DFT results

At the LDA level, MoHfS4 (P-6m2, no. 187) (remark: doubtful) shows a density of states within about 0.2 eV of the Fermi level of 0.150 states/eV per atom.

At the PBE level, ReVHf (Imma, no. 74) shows a density of states within about 0.2 eV of the Fermi level of 0.510 states/eV per atom.

According to LDA, VHfSSe3 (P3m1) (+2% uniaxial strain along [11-20]) has a density of states within about 0.2 eV of the Fermi level of 0.374 states/eV per atom, a spin polarisation near the Fermi level of 44.52 % and a largest spin moment on one atom of 1.002 μB.

At the PBEsol level, FeAl (Pm-3m) shows a density of states within about 0.2 eV of the Fermi level of 1.122 states/eV per atom, a mean Fermi velocity of 3.039 10⁵ m/s, a spin polarisation near the Fermi level of -76.30 % and a largest spin moment on one atom of 0.759 μB. In experiments on it, the ordered moment is 0 μB (for Fe).

At the LDA level, Ba2BiTaO6 (P4/mmm) (at 16 GPa) shows a density of states within about 0.2 eV of the Fermi level of 0.122 states/eV per atom.

At the PBEsol level, Hg2AsBr (P3m1, no. 156) (at the lattice parameters of Hg2AsCl) shows a density of states within about 0.2 eV of the Fermi level of 0.260 states/eV per atom and a mean Fermi velocity of 7.041 10⁵ m/s.

At the PBE level, Sn2Si2CGe3 (Amm2) shows a density of states within about 0.2 eV of the Fermi level of 0.274 states/eV per atom.

According to GFN1-xTB (tight binding), B4N3As (Imm2, no. 44) has a density of states within about 0.2 eV of the Fermi level of 0.133 states/eV per atom.

At the PBEsol level, CdI2-type rhodium ditelluride shows a density of states within about 0.2 eV of the Fermi level of 0.538 states/eV per atom.

At the optB88-vdW level, CuInO2 (copper indium oxide) (P4mm, no. 99) (at the lattice parameters of CuGaO2) shows a density of states within about 0.2 eV of the Fermi level of 0.322 states/eV per atom and a mean Fermi velocity of 5.305 10⁵ m/s.

At the PBEsol level, AlPtMo3Nb3 (Pmm2, no. 25) ((100)-plane biaxial strain: -2.25%, cell clamped out of plane) shows a density of states within about 0.2 eV of the Fermi level of 1.062 states/eV per atom, an energy relative to the unstrained cell of 30.73 meV/atom and a mean in-plane stress, positive in tension of -13.85 GPa.

At the PBE level, Cu5Ni3 (Cm, no. 8) (+2.25% isotropic strain within the (001) plane) (remark: doubtful) shows a density of states within about 0.2 eV of the Fermi level of 0.782 states/eV per atom.

At the PBE level, GaFeMo (I4mm, no. 107) (remark: doubtful) shows a density of states within about 0.2 eV of the Fermi level of 0.745 states/eV per atom and a mean Fermi velocity of 2.962 10⁵ m/s.

According to optB86b-vdW, CrTaC2 (P4/mmm, no. 123) (at the lattice parameters of TaMoC2) has a density of states within about 0.2 eV of the Fermi level of 0.492 states/eV per atom, a mean Fermi velocity of 3.402 10⁵ m/s, a spin polarisation near the Fermi level of 41.54 % and a largest spin moment on one atom of 2.294 μB.

At the vdW-DF level, TaHf2S3Te3 (Cm, no. 8) shows a density of states within about 0.2 eV of the Fermi level of 0.481 states/eV per atom.

According to SCAN, NbP (niobium phosphide) (P-6m2, no. 187) has a density of states within about 0.2 eV of the Fermi level of 0.212 states/eV per atom and a mean Fermi velocity of 3.557 10⁵ m/s.